Relaxed structures from a DFT study of Gd on Nb's site in LiNbO3 (R3c)

They can include metastable forms and reference structures, such as a clean host or a free molecule. Learned potentials proposed many of the starting structures, and made any amorphous part.

A periodic cell (GdLi16Nb15O48, charge -1, net moment 1 μB), relaxed in HSE06 with forces of up to 0.10 eV/Å left:
80
Lattice="-5.1376 -8.8986 0 -10.2753 0 0 -5.1376 -2.9662 -9.2559" pbc="T T T"
Li -7.711 -7.399 -9.253
Nb -12.889 -10.388 -8.565
Nb -17.935 -10.349 -8.572
Nb -10.276 -5.909 -8.556
Nb -15.407 -5.973 -8.545
O -9.333 -10.445 -7.805
O -14.631 -4.504 -7.778
O -6.827 -2.869 -7.802
O -14.514 -10.586 -7.673
O -12.191 -8.89 -7.659
O -17.317 -8.843 -7.668
O -14.402 -7.295 -7.67
O -9.242 -7.231 -7.698
O -11.89 -6.183 -7.655
O -9.638 -4.404 -7.675
O -11.839 -2.795 -7.67
O -6.758 -6.151 -7.64
Li -10.243 -8.8 -7.118
Li -15.432 -8.92 -6.948
Li -12.759 -4.47 -6.924
Li -7.721 -4.481 -6.932
Gd -5.095 -2.996 -6.292
Nb -12.865 -7.436 -6.238
Nb -7.755 -7.428 -6.212
Nb -10.282 -2.983 -6.22
O -8.758 -8.785 -5.392
O -13.889 -8.728 -5.351
O -13.465 -5.933 -5.355
O -11.191 -4.342 -5.359
O -8.644 -3.174 -5.352
O -16.046 -10.355 -5.332
O -16.384 -7.651 -5.322
O -11.214 -7.7 -5.346
O -8.437 -5.967 -5.331
O -6.289 -4.521 -5.285
O -13.476 -3.201 -5.267
O -11.242 -10.153 -5.211
Li -5.173 -5.973 -4.602
Li -10.274 -5.874 -4.573
Li -12.818 -1.487 -4.629
Li -7.91 -1.487 -4.579
Nb -15.439 -8.881 -3.923
Nb -12.853 -4.381 -3.92
Nb -7.62 -4.448 -3.938
Nb -10.281 -8.842 -3.84
O -11.786 -5.778 -3.072
O -7.037 -2.884 -3.072
O -4.169 -1.351 -3.093
O -9.254 -1.289 -3.053
O -6.791 -9.135 -3.041
O -14.801 -7.368 -3.048
O -9.572 -7.357 -3.019
O -9.347 -4.674 -3.046
O -4.212 -4.661 -3.049
O -11.878 -9.026 -2.905
O -6.733 -5.768 -2.949
O -12.159 -2.949 -2.937
Li -7.707 -7.383 -2.255
Li -12.805 -7.339 -2.299
Li -10.223 -2.987 -2.339
Li -5.132 -2.961 -2.277
Nb -10.275 -5.868 -1.665
Nb -5.137 -5.93 -1.598
Nb -7.721 -1.469 -1.593
Nb -2.55 -1.48 -1.594
O -8.384 -8.844 -0.789
O -11.283 -7.209 -0.751
O -13.747 -6.118 -0.775
O -8.711 -2.828 -0.786
O -13.496 -8.87 -0.719
O -6.131 -7.244 -0.734
O -8.65 -6.142 -0.731
O -10.917 -4.379 -0.729
O -5.763 -4.404 -0.715
O -3.59 -2.783 -0.733
O -11.226 -1.67 -0.694
O -6.082 -1.708 -0.701
Li -10.297 -8.863 -0.015
Li -5.139 -8.862 -0.049
Li -7.696 -4.481 -0.032

A periodic cell (GdLi16Nb15O48, charge -1, net moment 1 μB), relaxed in DD-RSH-CAM with forces of up to 0.19 eV/Å left:
80
Lattice="-5.1376 -8.8986 0 -10.2753 0 0 -5.1376 -2.9662 -9.2559" pbc="T T T"
Li -7.714 -7.4 -9.242
Nb -12.893 -10.397 -8.579
Nb -17.94 -10.347 -8.571
Nb -15.403 -5.982 -8.554
Nb -10.274 -5.913 -8.56
O -9.32 -10.445 -7.808
O -14.633 -4.524 -7.792
O -6.827 -2.857 -7.814
O -14.505 -10.607 -7.683
O -12.223 -8.893 -7.685
O -17.331 -8.844 -7.673
O -14.392 -7.285 -7.676
O -9.229 -7.21 -7.701
O -11.873 -6.199 -7.659
O -9.659 -4.407 -7.683
O -11.837 -2.776 -7.669
O -6.739 -6.163 -7.642
Li -10.277 -8.777 -7.081
Li -15.444 -8.925 -6.951
Li -12.742 -4.48 -6.919
Li -7.728 -4.492 -6.933
Gd -5.089 -3.015 -6.311
Nb -12.86 -7.447 -6.246
Nb -7.756 -7.43 -6.216
Nb -10.275 -2.981 -6.224
O -8.754 -8.764 -5.388
O -13.897 -8.716 -5.357
O -11.225 -7.769 -5.388
O -13.422 -5.944 -5.358
O -11.19 -4.321 -5.361
O -8.655 -3.191 -5.354
O -16.026 -10.361 -5.339
O -16.394 -7.668 -5.323
O -8.413 -5.97 -5.335
O -6.299 -4.51 -5.268
O -13.48 -3.225 -5.257
O -11.224 -10.174 -5.198
Li -5.208 -5.983 -4.585
Li -12.811 -1.495 -4.632
Li -7.908 -1.474 -4.578
Li -10.222 -5.795 -4.536
Nb -15.436 -8.884 -3.931
Nb -12.851 -4.394 -3.922
Nb -7.62 -4.443 -3.931
Nb -10.284 -8.834 -3.845
O -14.828 -7.376 -3.051
O -11.772 -5.767 -3.07
O -9.339 -4.692 -3.055
O -4.196 -4.689 -3.051
O -7.056 -2.89 -3.064
O -9.239 -1.268 -3.058
O -4.167 -1.328 -3.098
O -6.774 -9.164 -3.049
O -9.592 -7.353 -3.026
O -11.864 -9.036 -2.906
O -6.723 -5.751 -2.948
O -12.181 -2.962 -2.938
Li -10.22 -2.998 -2.351
Li -7.72 -7.363 -2.254
Li -12.792 -7.335 -2.289
Li -5.134 -2.951 -2.267
Nb -10.283 -5.874 -1.66
Nb -5.131 -5.931 -1.599
Nb -7.724 -1.47 -1.597
Nb -2.547 -1.488 -1.603
O -8.362 -8.85 -0.798
O -11.289 -7.197 -0.756
O -8.657 -6.164 -0.751
O -13.754 -6.138 -0.781
O -8.72 -2.811 -0.798
O -13.478 -8.872 -0.717
O -6.132 -7.233 -0.74
O -10.899 -4.39 -0.734
O -5.739 -4.411 -0.718
O -3.601 -2.763 -0.739
O -11.238 -1.69 -0.7
O -6.097 -1.726 -0.703
Li -5.141 -8.849 -0.083
Li -10.299 -8.875 -0.01
Li -7.692 -4.505 -0.043

A periodic cell (GdLi16Nb15O48, charge +3, atomic moments summing to 0.8 μB), relaxed in r2SCAN with forces of up to 0.24 eV/Å left:
80
Lattice="-5.1376 -8.8986 0 -10.2753 0 0 -5.1376 -2.9662 -9.2559" pbc="T T T"
Li -12.797 -7.432 -9.195
Li -10.165 -3.104 -9.215
Li -15.485 -3.176 -9.125
Nb -17.708 -10.476 -8.759
Nb -15.378 -5.992 -8.576
Nb -10.247 -5.982 -8.567
Nb -12.846 -10.422 -8.447
O -11.951 -6.189 -7.761
O -6.83 -6.209 -7.781
O -17.217 -8.953 -7.657
O -14.407 -7.356 -7.689
O -14.751 -4.472 -7.664
O -11.787 -2.914 -7.722
O -14.55 -10.58 -7.6
O -12.14 -8.87 -7.628
O -9.263 -7.313 -7.626
O -9.616 -4.437 -7.637
O -6.825 -2.924 -7.601
Li -7.769 -4.589 -7.254
O -9.11 -10.679 -7.22
Li -12.789 -4.564 -7.183
Li -15.302 -8.92 -6.861
Li -10.366 -8.776 -6.731
Nb -7.578 -7.606 -6.409
Nb -12.852 -7.387 -6.248
Nb -10.214 -2.941 -6.191
O -13.59 -2.144 -6.103
Gd -5.361 -3.217 -5.912
O -13.528 -5.778 -5.494
O -7.978 -5.715 -5.463
O -16.268 -7.647 -5.374
O -6.692 -5.004 -5.377
O -11.387 -4.271 -5.371
O -16.042 -10.318 -5.285
O -11.033 -10.121 -5.258
O -13.828 -8.721 -5.299
O -8.704 -8.581 -5.294
O -11.191 -7.488 -5.346
O -8.613 -3.156 -5.237
Li -12.88 -10.292 -4.566
Li -15.342 -6.053 -4.601
Li -7.625 -10.116 -4.464
Li -10.397 -5.973 -4.533
Nb -12.782 -4.456 -3.957
Nb -15.388 -8.878 -3.9
Nb -10.381 -8.909 -3.915
O -4.401 -4.181 -3.829
Nb -7.769 -4.42 -3.679
O -14.775 -7.203 -3.062
O -9.669 -7.214 -3.106
O -12.225 -2.841 -3.129
O -6.787 -9.033 -3.019
O -9.529 -4.583 -3.05
O -6.962 -2.865 -3.044
O -9.264 -1.311 -2.998
O -4.13 -1.263 -3.031
O -12.004 -9.009 -2.916
O -12.03 -5.785 -2.93
O -6.821 -5.803 -2.824
Li -12.927 -7.374 -2.451
Li -7.848 -7.498 -2.38
Li -5.072 -2.953 -2.349
Li -10.357 -2.897 -2.278
Nb -10.184 -5.929 -1.616
Nb -7.706 -1.468 -1.564
Nb -2.573 -1.47 -1.606
Nb -5.198 -6.102 -1.478
O -10.972 -4.446 -0.759
O -5.732 -4.424 -0.788
O -8.691 -2.885 -0.77
O -3.578 -2.852 -0.767
O -11.174 -1.713 -0.754
O -8.355 -8.825 -0.708
O -11.166 -7.411 -0.749
O -13.74 -6.178 -0.654
O -8.585 -6.123 -0.691
O -6.046 -1.675 -0.701
O -13.604 -8.878 -0.567
O -6.035 -7.417 -0.518
Li -12.823 -4.426 -0.125

A periodic cell (GdLi16Nb15O48, charge -1, atomic moments summing to 0.9 μB), relaxed in r2SCAN:
80
Lattice="-5.1376 -8.8986 0 -10.2753 0 0 -5.1376 -2.9662 -9.2559" pbc="T T T"
Li -17.945 -7.407 -9.25
Li -12.855 -7.42 -9.236
Li -15.384 -2.987 -9.222
Nb -12.822 -10.37 -8.551
Nb -17.968 -10.338 -8.583
Nb -15.414 -5.963 -8.567
Nb -10.269 -5.932 -8.537
O -9.369 -10.461 -7.773
O -14.637 -4.456 -7.782
O -14.538 -10.521 -7.673
O -17.277 -8.82 -7.682
O -12.167 -8.833 -7.662
O -14.419 -7.313 -7.669
O -9.301 -7.312 -7.673
O -11.96 -6.112 -7.677
O -6.828 -6.13 -7.685
O -6.801 -2.889 -7.719
O -11.823 -2.83 -7.735
O -9.602 -4.4 -7.646
Li -12.8 -4.447 -7.015
Li -10.299 -8.9 -6.921
Li -15.421 -8.848 -6.941
Li -7.704 -4.49 -6.905
Nb -10.257 -2.875 -6.295
Nb -12.843 -7.375 -6.21
Nb -7.735 -7.41 -6.226
Gd -5.097 -2.982 -6.206
O -16.085 -10.285 -5.356
O -8.684 -8.81 -5.366
O -8.491 -5.924 -5.356
O -11.345 -4.269 -5.392
O -13.302 -3.15 -5.384
O -8.655 -3.137 -5.352
O -11.081 -10.098 -5.325
O -13.842 -8.753 -5.338
O -16.329 -7.596 -5.336
O -11.184 -7.491 -5.335
O -13.579 -5.857 -5.344
O -6.299 -4.546 -5.321
Li -12.864 -10.352 -4.598
Li -17.91 -10.328 -4.577
Li -5.176 -5.965 -4.626
Li -10.265 -5.959 -4.537
Nb -10.323 -8.962 -3.952
Nb -15.401 -8.874 -3.917
Nb -7.65 -4.473 -3.941
Nb -12.854 -4.454 -3.848
O -9.598 -7.358 -3.065
O -11.86 -5.851 -3.07
O -9.427 -4.656 -3.102
O -4.307 -4.565 -3.078
O -7.023 -2.904 -3.058
O -4.136 -1.413 -3.078
O -11.955 -9.056 -2.972
O -6.811 -9.092 -3.042
O -14.733 -7.326 -3.043
O -6.76 -5.844 -2.957
O -9.288 -1.354 -3.047
O -12.134 -2.95 -2.946
Li -7.755 -7.452 -2.319
Li -12.825 -7.412 -2.274
Li -10.245 -3.015 -2.308
Li -5.171 -2.945 -2.254
Nb -10.226 -5.943 -1.67
Nb -5.157 -5.932 -1.599
Nb -7.719 -1.484 -1.604
Nb -2.569 -1.479 -1.593
O -8.418 -8.829 -0.751
O -11.277 -7.275 -0.776
O -13.721 -6.068 -0.782
O -10.937 -4.398 -0.764
O -8.698 -2.885 -0.776
O -13.541 -8.844 -0.741
O -6.102 -7.306 -0.698
O -8.579 -6.118 -0.738
O -5.827 -4.391 -0.721
O -3.572 -2.841 -0.711
O -6.035 -1.678 -0.725
O -11.181 -1.644 -0.718
Li -10.315 -8.88 -0.053
